Computed values

Compound & Symmetry & Case & Theory & Remark & Result & expt. \\
\hline
NaLiTa$_{2}$O$_{6}$ & R3, No. 146 & - & PBEsol & - & volume per atom 11.3 Å^3/atom & - \\
ZrO2 & Pca21 & - & PBEsol & - & volume per atom 11.2 Å^3/atom & volume = 11.28 Å³/atom (diffraction) \\
PtIrGeSi & Pmn2$_{1}$, No. 31 & - & PET-OMat-S (machine-learned potential) & - & lowest zone-center optical phonon frequency (negative if imaginary) 60.61 cm-1 & - \\
Pb$_{2}$CeWS$_{6}$ & P4/mmm, No. 123 & - & LDA & doubtful & electronic density of states near the Fermi level (within about 0.2 eV) 0.793 states/eV per atom; max. atomic spin moment m$_{s}$ 0.000 Bohr magnetons & - \\
Ge$_{2}$SnN$_{4}$ & P2$_{1}$/m, No. 11 & - & PBEsol & - & CBM effective mass 0.19 m_e & - \\
Sn$_{2}$SSe$_{3}$ & P-3m1, No. 164 & -1% (0001) biaxial strain & GLLB-SC & doubtful: the k-points may have missed a band edge, or a crossing of bands & calculated band gap E$_{g}$ 1.30 eV & - \\
La$_{2}$TiFeO$_{6}$ & P4/mmm, No. 123 & at a pressure of 5 GPa & r²SCAN+rVV10 & doubtful & max. atomic spin moment m$_{s}$ 3.382 Bohr magnetons & - \\
defect chalcopyrite cadmium thioaluminate & - & +1.2% (110) biaxial strain & PET-MAD-S 1.6 (machine-learned potential) & - & volume per atom 23.1 Å^3/atom & unstrained CdAl2S4 (I-4): volume = 22.82 Å³/atom (diffraction) \\